{"formula": "Ca₄TlPb₃", "sg": "P4/mmm, tetragonal", "xc": "r²SCAN", "volume [Å³/atom]": 29.8}
{"formula": "Ge₂OF₅", "sg": "C2, monoclinic", "xc": "r2SCAN+rVV10", "volume [Å³/atom]": 12.1}
{"formula": "BaAlSi", "sg": "P4/nmm", "xc": "rev-vdW-DF2", "volume [Å³/atom]": 25.9}
{"formula": "KBaTiNbO6", "sg": "R3m", "xc": "r²SCAN", "volume [Å³/atom]": 13.0}
{"formula": "Sc₆ReRu₇Sn₂", "sg": "R-3m, rhombohedral", "xc": "r²SCAN", "volume [Å³/atom]": 16.3}
{"formula": "Zr5Ti2N6H2", "sg": "R-3m", "xc": "r²SCAN", "volume [Å³/atom]": 10.8}
{"formula": "CdZnGa3As3S2", "sg": "Cm", "xc": "HSEsol", "volume [Å³/atom]": 22.1}
{"formula": "ordered Ta₀.₅Nb₀.₅Po₃", "sg": "Amm2, orthorhombic", "xc": "r2SCAN+rVV10", "volume [Å³/atom]": 29.4}
{"formula": "TbIrGe", "sg": "Pnma, orthorhombic", "xc": "r²SCAN", "volume [Å³/atom]": 18.7}
{"formula": "ZnB₂S₄", "sg": "I-4, tetragonal", "xc": "r2SCAN+rVV10", "volume [Å³/atom]": 15.5}
{"formula": "YGaAl", "sg": "P-6m2", "xc": "r²SCAN", "volume [Å³/atom]": 21.4}
{"formula": "Li3Zr2TiRh3Sn2Ge", "sg": "Imm2", "xc": "r2SCAN+rVV10", "volume [Å³/atom]": 15.6}
{"formula": "Cd₂GeTe₄", "sg": "I-4, tetragonal", "xc": "r2SCAN+rVV10", "volume [Å³/atom]": 32.8}
{"formula": "Zn₂GeP₂Se", "sg": "I-4m2, tetragonal", "xc": "r²SCAN", "volume [Å³/atom]": 20.8}
{"formula": "Zr₄RhH₁₂", "sg": "Im-3m, cubic", "xc": "r²SCAN", "volume [Å³/atom]": 8.3}
{"formula": "ZnTi₂N₃", "sg": "R3m, rhombohedral", "xc": "r²SCAN", "volume [Å³/atom]": 10.2}
{"formula": "Sc₄BiS₂", "sg": "Cmcm, orthorhombic", "xc": "r²SCAN", "volume [Å³/atom]": 20.9}
{"formula": "As2O3", "sg": "P21", "xc": "r2SCAN+D4", "volume [Å³/atom]": 16.1, "expt.": "As2O3 (P21/c): volume 16.34 Å³/atom (298 K, diffraction)"}
{"formula": "VN", "sg": "P6₃/mmc, hexagonal", "xc": "r²SCAN", "volume [Å³/atom]": 8.4, "expt.": "VN (Fm-3m): volume 8.82 Å³/atom (293 K, diffraction)"}
{"formula": "VF₂", "sg": "Pbca, orthorhombic", "xc": "r²SCAN", "volume [Å³/atom]": 11.6, "expt.": "VF2 (P42/mnm): volume 12.44 Å³/atom (diffraction)"}
{"formula": "AcCu₂Al₃", "sg": "P6/mmm, hexagonal", "xc": "r²SCAN", "volume [Å³/atom]": 18.5}
{"formula": "PbSn₃O₈", "sg": "Immm, orthorhombic", "xc": "r2SCAN+rVV10", "volume [Å³/atom]": 12.4}
{"formula": "Mg6Ti3O5N4", "sg": "P-3m1", "xc": "r²SCAN", "volume [Å³/atom]": 9.4}
{"formula": "In2S3", "sg": "I41/amd", "xc": "r²SCAN", "volume [Å³/atom]": 24.1, "expt.": "volume 23.49 Å³/atom (293 K, diffraction)"}